DFT results

Fe<sub>5</sub>NiPt<sub>4</sub> [Pmmm], (110) surface plane, film thickness 4.3 Å / HSE06 (remark: doubtful: it includes the strain energy of another functional's geometry) / specific surface energy 1.62 J/m^2
S<sub>5</sub>Se<sub>3</sub>TaW<sub>3</sub> [P1], neutral missing Se atom (VSe) (site 1 of 3), supercell of 24 atoms / GFN1-xTB (tight binding) / density of states within about 0.4 eV of the Fermi energy 0.276 states/eV per atom
2H-barium nickelate, Br incorporated on the O sublattice (BrO), 8.33% Br substitution / mTASK / calculated maximum gap around the Fermi energy 1.108 eV / calculated energy gap between occupied and unoccupied states 1.108 eV
AuAsO3 [C2/m], neutral F interstitial, 30-atom cell, from the pure elements / r²SCAN / formation enthalpy -0.38 eV
Ti4In2C [I41/amd], Zr substituting for Ti (13-fold site), 1 in 16 / r²SCAN / density of states within about 0.4 eV of the Fermi energy 0.722 states/eV per atom
Sr3PdP4 [Immm], (010) surface, 13.6 Å film / r²SCAN / specific surface energy 0.91 J/m^2
Ba<sub>2</sub>CaO<sub>6</sub>Se [Fm-3m], (110) surface plane, film thickness 5.8 Å / PBEsol / specific surface energy 1.16 J/m^2
MnAl5 [P-62m], (10-10) surface, 16.2 Å film / PBEsol / work function φ 3.82 eV
GeS2 [Fdd2], (100) surface, 9.2 Å film / HSE06 / calculated lowest direct band-gap energy E<sub>dir</sub> 2.601 eV
Pd<sub>8</sub>Te, (110) slab, ~12 Å thick, outermost Pd replaced by Ni / HSE06 (remark: doubtful) / work function φ 4.08 eV
AgAlIn<sub>4</sub>Te<sub>8</sub> [P-42m], Sb incorporated on the Te sublattice (SbTe) (next to 1 Ag and 2 In), 1/16 substitution / MVS / calculated maximum gap around the Fermi energy 0.566 eV / calculated energy gap between occupied and unoccupied states 0.000 eV
Ca3SiO [Imma] / revPBE0 / calculated maximum gap around the Fermi energy 1.120 eV / calculated energy gap between occupied and unoccupied states 1.120 eV; vs measured: band gap = 0.87 eV (powder, diffuse reflectance)
CdMg<sub>6</sub>O<sub>8</sub>Zn [Cmmm], Cu incorporated on the Mg sublattice (CuMg) (site 2 of 2), 1/12 substitution / PBEsol+U (remark: doubtful) / calculated maximum gap around the Fermi energy 1.130 eV
HgIn<sub>2</sub>S<sub>4</sub> (mercury indium sulfide) [I4<sub>1</sub>/amd], neutral native S interstitial (S<sub>i</sub>), supercell of 28 atoms / HSE06 / calculated maximum gap around the Fermi energy 0.402 eV / calculated energy gap between occupied and unoccupied states 0.402 eV / M<sub>tot</sub> per cell 0.000 Bohr magnetons / largest single-site spin moment (m<sub>max</sub>) 0.000 Bohr magnetons; vs measured: undoped HgIn2S4 (spinel, Fd-3m): band gap = 2.0 eV
CuMgRhSn [F-43m] / BEEF-vdW / density of states within about 0.4 eV of the Fermi energy 0.410 states/eV per atom
InGa6P5As2 [R3m], neutral P vacancy (site 5 of 5), 42-atom cell / HSE06 (remark: doubtful) / M<sub>tot</sub> per cell 1 Bohr magnetons / largest single-site spin moment (m<sub>max</sub>) 0.148 Bohr magnetons